crystal  symmetry  system  theory  result  observed
ScYO4  Cm, #8  (001) biaxial strain, ε = -0.5%  r2SCAN  computed smallest valence-to-conduction band gap at the same k-point 4.115 eV  -
HfCaO3  R-3, #148  -  r2SCAN  computed smallest valence-to-conduction band gap at the same k-point 5.766 eV  -
CdBr2  I-42d, #122  -  QSGW  computed smallest valence-to-conduction band gap at the same k-point 5.583 eV  CdBr2 (R-3m): optical gap = 4.96 eV (lowest exciton absorption band)
PF3  Ama2  -0.75% biaxial strain in the (100) plane  GW (G0W0 from r²SCAN)  computed smallest valence-to-conduction band gap at the same k-point 10.55 eV  -
ordered Mg0.6Hg0.4Se  R3m, #160  -  HSE06  computed smallest valence-to-conduction band gap at the same k-point 1.033 eV  -
V2TiSrO8  P-3, #147  using the SrGeV2O8 cell parameters  HSE06  computed smallest valence-to-conduction band gap at the same k-point 4.369 eV  -
AgCuHgHfS4  I-4  -  WC  computed smallest valence-to-conduction band gap at the same k-point 0.978 eV  -
Zn8SeTe7  Pmm2  -  HISS  computed smallest valence-to-conduction band gap at the same k-point 2.340 eV; harmonic mean of the directional hole effective masses 0.248 m₀  -
Cd4Hg2S3Se3  P3m1, #156  -  MVS  computed smallest valence-to-conduction band gap at the same k-point 1.275 eV  -
BiIn2LaSe4  P2/m, #10  (010) in-plane biaxial strain of +2.4%, no out-of-plane cell relaxation  WC  computed smallest valence-to-conduction band gap at the same k-point 0.743 eV  -
famatinite-type In3GaAs4  I-42m  -  r²SCAN0  computed smallest valence-to-conduction band gap at the same k-point 1.333 eV  In3GaAs4 (alloy, F-43m): band gap = 0.57 eV (13 K, photoluminescence)
CaIn2SrCl6  R3  -  r²SCAN0  computed smallest valence-to-conduction band gap at the same k-point 5.601 eV  -
NaBrF  I4/mmm, #139  -  LDA  computed smallest valence-to-conduction band gap at the same k-point 0.936 eV  -
Ag2LuNaCl6  R3, #146  at a pressure of 6 GPa  RS-DDH  computed smallest valence-to-conduction band gap at the same k-point 5.179 eV  -
C4H5IN2O  P-1  -4.5% biaxial strain in the (010) plane  r²SCAN+D3(BJ)-ATM  computed smallest valence-to-conduction band gap at the same k-point 3.881 eV  -
MoV2O8  Cmm2, #35  (010) in-plane biaxial strain of +2%, no out-of-plane cell relaxation  HSE06  computed smallest valence-to-conduction band gap at the same k-point 2.586 eV  -
Cd3Zn2S3Se2  R3m, #160  -  HSE06  computed smallest valence-to-conduction band gap at the same k-point 1.602 eV  -
MgCa4Te4S  Immm, #71  -  HSE06  computed smallest valence-to-conduction band gap at the same k-point 2.545 eV  -
zinc-blende CdSe  F-43m  -  GW (G0W0 from PBE)  computed smallest valence-to-conduction band gap at the same k-point 1.266 eV  band gap = 1.7 eV (zincblende, 300 K)
CsLaO2  R-3m  -  HSE06  computed smallest valence-to-conduction band gap at the same k-point 3.912 eV  -
LuBaTe2Cl  P4/mmm, #123  -  PBEsol  computed smallest valence-to-conduction band gap at the same k-point 1.165 eV  -
Mg3Pb3Se2Te4  Cm, #8  -  HSE06  computed smallest valence-to-conduction band gap at the same k-point 2.008 eV  -
hexagonal diamond Si  P63/mmc, #194  -  LC-ωPBE  computed smallest valence-to-conduction band gap at the same k-point 6.302 eV; median optical transition energy E_med 9.229 eV  Si (diamond, Fd-3m): smallest direct gap = 3.4 eV (approximate)
KRbH2I4  I422, #97  -1.5% [100] uniaxial strain  HSE06  computed smallest valence-to-conduction band gap at the same k-point 4.679 eV; E_strain 0.324 meV atom⁻¹; axial stress under uniaxial loading (tensile positive) -0.175 GPa  -